When BS (rhombohedral layered r-BS, R-3m) is measured, the band gap is 3.1 eV (powder, 300 K, UV-visible absorption spectroscopy). At the CAM-B3LYP level, BS (Fmm2) shows a calculated band gap Eg of 6.16 eV.
According to PBE0+SOC, Cs2UO4 (I4/mmm) ((001)-plane biaxial strain: +1.5%) (remark: doubtful: the k-points may have missed a band edge, or a crossing of bands) has a calculated band gap Eg of 3.93 eV.
According to DFT-r2SCAN, Fe3Pt4Si (I4/mmm) has a calculated band gap Eg of 0.00 eV.
According to WC, TiRhPdGa (F-43m) (keeping the MnRhPdGa lattice) has a calculated band gap Eg of 0.00 eV.
According to DFT-HSE06, CuAuSn (I4/mmm) ((001)-plane biaxial strain: +3%) has a calculated band gap Eg of 0.00 eV.
Experiment gives SnO2 (Pbcn) a band gap of 3.74 eV (film, optical transmission). At the DFT-PBEsol level, α-PbO2-type SnO2 (Pbcn) (+2.4% uniaxial strain parallel to [001]) shows a calculated band gap Eg of 1.04 eV.
According to DFT-HSE06, MoCoPt6 (P4/mmm) (remark: not the ground state) has a calculated band gap Eg of 0.00 eV.
At the GAM level, Zr2Ta5 (I4/mmm) (keeping the Ti2Ta5 lattice) shows a calculated band gap Eg of 0.00 eV.
At the revTPSS level, MgAg2GeSe4 (Ama2) shows a calculated band gap Eg of 0.00 eV.
At the DFT-HSE06 level, ordered Ga0.625Al0.375P (Amm2) (-2% uniaxial strain parallel to [001]) shows a calculated band gap Eg of 2.09 eV.
At the TM level, SrCu2GeSb2 (P-3m1) ((0001)-plane biaxial strain: +1%) shows a calculated band gap Eg of 0.00 eV.
When Ag2GeO3 (phase not stated) is measured, the band gap is 1.8 eV. According to r²SCAN0, Ag2GeO3 (Cc) has a calculated band gap Eg of 2.80 eV.
According to r²SCAN+rVV10+SOC, RuCoNi2Si8 (R-3m) (12 GPa) has a calculated band gap Eg of 0.00 eV.
According to rVV10, C29H23OP (Cc) (0.5 GPa) has a calculated band gap Eg of 3.41 eV.
At the DFT-r2SCAN level, W2Ru5Co (Amm2) shows a calculated band gap Eg of 0.00 eV.
According to DFT-PBEsol, AgIn8Bi2 (C2/m) ((100)-plane biaxial strain: -3.6%) has a calculated band gap Eg of 0.00 eV.
According to LAK, Cu4P3Se4 (P-1) has a calculated band gap Eg of 1.27 eV.
At the PBEsol+SOC level, Ag2Cr3TaS8 (R-3m) (spins parallel) shows a calculated band gap Eg of 0.00 eV.
When S (orthorhombic, Fddd) at ambient pressure is measured, the band gap is 2.6 eV. At the HSE06+D3(BJ) level, S (Pnnm) (at 4.5 GPa) shows a calculated band gap Eg of 2.49 eV.
At the DFT-HSE06 level, Fe5Ge2 (Ibam) shows a calculated band gap Eg of 0.00 eV.
According to DFT-r2SCAN, Ni2In (Cmcm) (-1.5% uniaxial strain parallel to [100]) has a calculated band gap Eg of 0.00 eV.
Measurements on unstrained SrCuO2 (Cmcm) find a band gap of 1.42 eV (single crystal, 300 K, polarized absorption). According to DFT-PBEsol, SrCuO2 (Cmcm) (-2.4% uniaxial strain parallel to [001]) has a calculated band gap Eg of 0.00 eV.
According to DFT (LDA), MoZr2Se3Te3 (P3m1) has a calculated band gap Eg of 0.00 eV.
At the DFT-HSE06 level, CrSCl (P3m1) shows a calculated band gap Eg of 2.89 eV.